Computed values

In the lab, Mn3Al2Si3O12 (Ia-3d) shows a bulk modulus of 174 GPa (spessartine, 298 K). BEEF-vdW gives spessartine garnet Mn3Al2Si3O12 a bulk modulus K of 160 GPa.
Measurements on TiSi2 (Fddd) find a bulk modulus of 148.9 GPa (single crystal, Hill average of Nakamura's measured elastic constants). r2SCAN+D3 gives C54-titanium disilicide a bulk modulus K of 157 GPa.
optB86b-vdW predicts that cubic perovskite TlMnCl3 in Pm-3m has a bulk modulus K of 39 GPa.
As measured, PbTe (Fm-3m) has a bulk modulus of 41 GPa (cubic, polycrystal, 293 K). PBE0 gives rock salt lead(II) telluride a bulk modulus K of 43 GPa.